Simulation summary

PBE run on AgAl₃, slab cut parallel to the (111) plane, thickness of about 9 Å, with substitution of the outermost Ag by In (remark: doubtful) finished: average DOS within approximately ±0.2 eV of the Fermi level = 0.445 states/eV per atom
SevenNet-l3i5 (machine-learned potential) run on ZrHf₃O₈ in P2₁ finished: formation enthalpy = -3.49 eV per atom
PBE0@PBE run on GeSi2 in C2/m, (100) surface, 11.7 Å film, hydrogen-capped finished: theoretical smallest valence-to-conduction band gap at the same k-point = 2.281 eV
MACE-MPA-0+D3(BJ) (machine-learned potential) run on Sn₃S₂Se₄ in Cm finished: VRH shear modulus G = 18.54 GPa, polycrystalline Young's modulus (Hill) = 46.07 GPa, Poisson's ratio (Voigt–Reuss–Hill average) = 0.243
PBEsol run on Al₃GaSb₄ in Amm2 finished: formation enthalpy = -0.11 eV per atom
PBEsol run on MgSrO₄ in P2₁/c finished: compression modulus = 104 GPa
PBEsol run on Cd₂SeTe(112̄0) slab in P3m1, 6.7 Å thick finished: avg. NN distance rNN = 2.631 angstrom, vertical distance between the film's topmost and bottommost nuclei = 4.985 angstrom, shortest nearest-neighbor distance = 2.562 angstrom
PBE0@PBE run on ZrHfSe₄ in C2/m, nanosheet, 3-layer slab (remark: doubtful: the step to a band edge, which was taken from another method's bands, may not hold here) finished: electron affinity = 4.55 eV
PBEsol run on reidite (ZrSiO₄), (001)-oriented surface, 7.8 Å thick finished: surface energy per unit area = 1.09 J m⁻²
PBE0@PBE run on GaAlSb2 in R3m, (11-20) surface, 8.8 Å film finished: theoretical E_gap = 1.88 eV
SevenNet-l3i5 (machine-learned potential) run on NdRh₂Si₂ (neodymium rhodium silicide) in I4/mmm, neutral Nd-on-Rh antisite defect, pure-element reservoirs, 25-atom supercell finished: formation energy E_f = 3.93 eV
r2SCAN+D3(BJ) run on GaSb(100) slab in I4̄m2, 13.6 Å thick (remark: doubtful: it includes the strain energy of another functional's geometry) finished: surface energy per unit area = 0.60 J m⁻²
PBEsol run on AuCu3-type Pd₃Sc finished: average DOS within approximately ±0.2 eV of the Fermi level = 0.665 states/eV per atom, mean Fermi speed = 3.681 10⁵ m/s
PBE+D3(BJ) run on 2H-MoS₂ finished: theoretical largest Eg near the Fermi energy = 0.780 eV, theoretical energy gap between occupied and unoccupied states = 0.780 eV
SCAN run on 3R-WS₂, nanosheet, 2-layer slab (remark: doubtful) finished: electron affinity = 3.96 eV
LDA run on Sn₄Ni₄AuAg in Pm, As_Sn (site 2 of 4), 12.5% As substitution finished: lattice constant a = 5.280 angstrom, cell length b = 4.161 angstrom, length of lattice vector c = 7.228 angstrom, doped-site bond distance d_avg, averaged over the 6 nearest neighbours = 2.372 angstrom, lattice volume change on a per-atom basis = -1.616 %
MACE-MPA-0 (machine-learned potential) run on WC-type NbN(112̄0) slab, 8.9 Å thick finished: surface energy per unit area = 2.39 J m⁻²
MACE-MPA-0 (machine-learned potential) run on α-AlLiO₂ finished: volume per atom = 8.3 Å³/atom; vs measured: AlLiO2 (P41212): volume 10.43 Å³/atom (345 K, diffraction)
PBEsol run on NiPdSi(010) slab in Amm2, 5.6 Å thick finished: surface energy per unit area = 1.76 J m⁻²
PW91 run on SnHfO₄, slab cut parallel to the (010) plane, film thickness ca. 7 Å, Miller indices {100} in the underlying tetragonal lattice, Se substitution at the outermost O positions finished: IP = 5.80 eV
PBEsol run on BiLi(110) slab in P4/mmm, 14.1 Å thick finished: average DOS within approximately ±0.2 eV of the Fermi level = 0.433 states/eV per atom
LDA run on InCu₂ScO₄(112̄0) slab in P3̄m1, 8.1 Å thick finished: surface energy per unit area = 1.17 J m⁻²
PET-OMat-S (machine-learned potential) run on SrAgNiAs2 in I-4m2 finished: elastic stiffness constant C44 = 22.87 GPa
PBE run on Ti2AlC MAX phase in P63/mmc finished: average DOS within approximately ±0.4 eV of the Fermi level = 0.386 states/eV per atom